Simulation summary

Q: What does revPBE+D3 give for CsCu2I3 [Cmcm]?
A: The cell length a is 10.354 Å, the b-axis length is 12.986 Å and the c-axis lattice parameter is 5.964 Å.
Measurements on it find a = 10.548, b = 13.172, c = 6.097 Å (diffraction, on the paper's own axes).

Q: What does LAK give for LaTi2Al20 [Fd-3m]?
A: The cell length a is 14.682 Å.
In experiments on it, a = 14.771 Å (298 K, diffraction).

Q: What does PBEsol give for TmAu3 [Pmmn]?
A: The cell length a is 4.927 Å, the b-axis length is 5.961 Å and the c-axis lattice parameter is 5.062 Å.
As measured, it has a = 5.068, b = 6.03, c = 4.93 Å (diffraction, on the paper's own axes).

Q: What does PBEsol give for ZrSeS [P3m1]?
A: The cell length a is 3.679 Å and the c-axis lattice parameter is 6.024 Å.

Task: estimate the PBE+D3 result for alpha-SnO [P4/nmm].
Answer: cell length a 3.837 Å and c-axis lattice parameter 4.760 Å
As measured, it has a = 3.804, c = 4.826 Å (tetragonal PbO (B10) type).

Q: What does r2SCAN+D3 give for NiAs-type PtPb?
A: The cell length a is 4.293 Å and the c-axis lattice parameter is 5.496 Å.
In the lab, it shows a = 4.258, c = 5.467 Å (anti-NiAs type, 298 K).

Q: What does PBE+D3 give for hexaboron monoxide [R-3m]?
A: The cell length a is 5.363 Å and the c-axis lattice parameter is 12.221 Å.
As measured, it has a = 5.386, c = 12.319 Å (diffraction).

Task: estimate the PBE result for Ga4SnSe7 [Pc].
Answer: cell length a 7.731 Å, b-axis length 6.839 Å, c-axis lattice parameter 13.337 Å and beta 106.23 °
Measurements on Ga4SnSe7 (Pc) find a = 7.577, b = 6.666, c = 13.023 Å (293 K, X-ray diffraction, on the paper's own axes).

Task: estimate the r²SCAN result for full-Heusler Ni2NbSn.
Answer: cell length a 6.150 Å
Measurements on Ni2NbSn (Fm-3m) find a = 6.156 Å (diffraction).

Q: What does r²SCAN give for KBOC [R3m]?
A: The cell length a is 10.073 Å and the c-axis lattice parameter is 8.860 Å.
When it is measured, a = 10.062, c = 8.836 Å (X-ray diffraction).

Task: estimate the PBEsol result for Cs3Bi2I6Cl3 [P-3m1].
Answer: cell length a 8.190 Å and c-axis lattice parameter 9.931 Å
When it is measured, a = 8.244, c = 10.034 Å (trigonal layered <111> halide perovskite, 300 K, synchrotron powder XRD refinement).

Q: What does r2SCAN+rVV10 give for europium diselenide [I4/mcm]?
A: The cell length a is 6.342 Å and the c-axis lattice parameter is 7.621 Å.
When it is measured, a = 6.396, c = 7.859 Å (tetragonal, single crystal, 273 K, single-crystal X-ray diffraction).

Q: What does rVV10 give for CaZn2N2 [P-3m1]?
A: The cell length a is 3.486 Å and the c-axis lattice parameter is 6.071 Å.
Experiment gives it a = 3.464, c = 6.01 Å (powder X-ray diffraction).

Q: What does BEEF-vdW give for orthorhombic germanium(II) selenide?
A: The cell length a is 11.497 Å, the b-axis length is 3.881 Å and the c-axis lattice parameter is 4.718 Å.
Experiment gives GeSe (Pnma) a = 10.818, b = 3.833, c = 4.388 Å (powder XRD, on the paper's own axes).

Task: estimate the r2SCANh result for chalcopyrite-type zinc silicon diphosphide.
Answer: cell length a 5.378 Å and c-axis lattice parameter 10.449 Å
In the lab, ZnSiP2 (I-42d) shows a = 5.4, c = 10.44 Å.

Q: What does LDA give for rutile CrO2 [P42/mnm]?
A: The cell length a is 4.352 Å and the c-axis lattice parameter is 2.856 Å.
In experiments on it, a = 4.423, c = 2.918 Å (rutile, powder XRD).